At the rVV10 level, pyrite-type PdSe2 (pyrite-type starting structure) shows a bulk modulus B of 83 GPa.

At the PET-MAD-S 1.6+D3(BJ) (machine-learned potential) level, HfCl4 (space group P2/c) (+1% strain applied along the [100] axis) shows a strain energy per atom of 0.124 meV per atom and a uniaxial normal stress (compression negative) of 0.141 GPa.

At the DFT (LDA) level, Ru2FePb (space group Fm-3m) (remark: doubtful) shows an electronic density of states near the Fermi level (within about 0.2 eV) of 0.848 states/eV per atom and a spin polarisation near the Fermi level of 27.26 %.

According to GFN1-xTB (tight binding), ordered Sn0.5Ge0.125Si0.375 (space group Pmm2) (under biaxial strain of -1.2% in the (010) plane) has an average volume per atom of 27.1 Å^3/atom.

According to vdW-DF-cx, HfZrGeO6 (space group P3m1) (remark: doubtful: it includes the strain energy of another functional's geometry) has a formation energy of -2.81 eV per atom.

According to DFT-PBE, InAl4GaN6 (space group P3m1) has a directionally averaged hole effective mass (harmonic mean) of 0.800 m_e.

According to DFT-PBE, CsCl-type NiSi has a bulk modulus B of 176 GPa. Measurements on NiSi (Pnma) find a bulk modulus of 165 GPa (powder, 300 K, synchrotron X-ray diffraction in a diamond anvil cell).

According to DFT (LDA), Al4Bi2AsSb (space group P-42m) has a Debye temperature from elastic wave velocities of 263.5 K.

According to DFT-PBEsol, α-GeTe (+1.2% strain applied along the [0001] axis) has an average volume per atom of 26.4 Å^3/atom. Measurements on unstrained GeTe (Fm-3m) find a volume of 26.81 Å³/atom (diffraction).

According to DFT (LDA), Pb2ZrTiO6 (space group R3m) (under biaxial strain of -1.6% in the (0001) plane) has a m_e* of 1.06 m_e.

At the DFT-PBE level, SnMoO4F2 (space group Pmmm) (P = 2 GPa) shows an average volume per atom of 15.4 Å^3/atom.

According to DFT-r2SCAN, ScCu2InO4 (space group P-3m1) has a bulk modulus B of 145 GPa.